RbAlPH(11-20) (P6_3mc), 9.9 Å film by hybrid DFT (HSE06) → slab thickness d between the centres of the outermost atoms 9.127 Å, shortest interatomic distance 1.644 Å
MgSc2Hf(110) (P4/mmm), 11.3 Å film by hybrid DFT (HSE06) (remark: doubtful: it includes the strain energy of another functional's geometry) → γ_surf 1.3 J m⁻²
La2Pd3AgP4 (P-4m2), Pd_Ag (q = 0), 40-atom cell by hybrid DFT (HSE06) → D(E) averaged from about 0.4 eV below to about 0.4 eV above EF 0.255 states/eV per atom
Na2Tl3Br5(110) (C2/m), 8.4 Å film by hybrid DFT (HSE06) → average nearest-neighbor distance ⟨dNN⟩ 2.918 Å, slab thickness d between the centres of the outermost atoms 7.733 Å, shortest interatomic distance 2.708 Å
TaNO (C2/m), Bi substituting for Ta (next to 4 N and 2 O), 1 in 16 by r2SCANh → computed widest band gap in the vicinity of the Fermi level 2.372 eV, computed HOMO-LUMO gap 2.372 eV; vs experiment: undoped TaNO (C2/m): optical gap 2.15 eV (roughly, at an unstated temperature)
PbSn4S5(100) (I4), 18.3 Å film by HISS → computed min. direct gap 1.757 eV
Ta2WMn (P4/mmm) by TASK → D(E) averaged from about 0.2 eV below to about 0.2 eV above EF 0.502 states/eV per atom, average electron speed at the Fermi level 5.551 10⁵ m/s
Hf2Mo3Si (P63/mmc), neutral Mo vacancy, 36-atom cell, from the pure elements by DFT (r2SCAN) → ΔEf 2.9 eV